trigonal Cs3Sb2Br9 (P-3m1) (-1% uniaxial strain along [1-100]) was studied in MACE-MPA-0+D3(BJ) (machine-learned potential), where its E(ε) − E(0) equals 0.213 meV atom⁻¹ and its uniaxial normal stress (compression negative) equals -0.181 GPa.

Within PET-OMat-S (machine-learned potential), InTe-II (-2.4% biaxial strain parallel to (001)) is found to have an atomic volume of 30.3 Å^3/atom. Experiment gives unstrained InTe (Fm-3m) a volume of 29.22 Å³/atom (diffraction).

Within GGA-PBEsol, Ba2ZrSnO6 (P4/mmm) (+2% uniaxial strain along [110]) is found to have a theoretical electronic band gap of 3.18 eV. In the lab, unstrained BaZr0.5Sn0.5O3 (alloy, Pm-3m) shows a band gap of 4.2 eV (UV-vis diffuse reflectance at room temperature).

BP (P-6m2, No. 187) ((0001) in-plane biaxial strain of +2%, no out-of-plane cell relaxation) was studied in LDA (VWN), where its theoretical electronic band gap equals 0.57 eV. When unstrained BP (F-43m) is measured, the band gap is 2.0 eV (298 K).

As2ScB3N6 (P3m1, No. 156) was studied in LDA, where its electronic density of states near the Fermi level (within about 0.4 eV) equals 0.252 states/eV per atom.

Within GGA-PBE, ScIn2GaO6 (P-6m2, No. 187) is found to have a G_Hill of 64.30 GPa, a polycrystalline Young's modulus (Hill) of 170.0 GPa, a second-order elastic constant C11 of 247.9 GPa, a second-order elastic constant C12 of 144.8 GPa and a second-order elastic constant C13 of 101.5 GPa.

LaTaO4 (I-4m2) (+0.5% uniaxial strain along [110]) was studied in PET-MAD-S 1.6 (machine-learned potential), where its atomic volume equals 16.2 Å^3/atom. As measured, unstrained LaTaO4 (Cmc21) has a volume of 13.70 Å³/atom (diffraction).

Within GGA-PBEsol, a 2D form of NbSSe is found to have a lattice parameter along the a axis of 3.359 angstrom, a mean distance to the closest neighbouring atom of 2.498 angstrom, a thickness t measured between outermost atomic centres of 3.221 angstrom, a shortest Nb–X distance (X in the first shell) of 2.450 angstrom and a longest center-to-vertex distance in the Nb coordination polyhedron of 2.595 angstrom.

Co2Ni2SiGe3 (Pm) (-2% uniaxial strain along [010]) was studied in GGA-PBEsol, where its lattice parameter along the a axis equals 5.335 angstrom, its cell length b equals 3.188 angstrom, its lattice parameter c equals 5.894 angstrom, its density ρ equals 7.971 g/cm3, its mean distance to the closest neighbouring atom equals 2.299 angstrom and its shortest Ni–X distance (X in the first shell) equals 2.280 angstrom.

Within PW91, a 2D form of SnPtS2Se2 (+1.6% in-plane biaxial strain) is found to have an electron affinity of 4.69 eV.

ordered PbS0.375Se0.625 (P2/m, No. 10) was studied in r²SCAN, where its theoretical electronic band gap equals 0.64 eV.

Within GGA-PBEsol, alpha-Ti (uniaxial strain ∥ [0001]: +1.5%) (remark: without LO-TO splitting) is found to have a maximum zone-center phonon frequency (no LO-TO splitting) of 180 1/cm.

CuGaCl4 (Cmmm) (at 2 GPa) was studied in MS2 (remark: doubtful), where its direction-averaged hole mass m_h (harmonic mean) equals 2.195 m_0.

HgAs2O6 (P-31m, No. 162) (+2.25% biaxial strain parallel to (0001)) was studied in GGA-PBEsol, where its atomic volume equals 11.9 Å^3/atom. Experimentally, unstrained HgAs2O6 (P-31m) has a volume of 11.28 Å³/atom (293 K, diffraction).

ordered PbZr0.5Hf0.5O3 (I4mm, No. 107) was studied in PW91, where its direction-averaged hole mass m_h (harmonic mean) equals 0.614 m_0.

Within GGA-PBE, a 2D form of BiSbS3 (remark: doubtful) is found to have a valence band maximum below the vacuum level of 6.14 eV.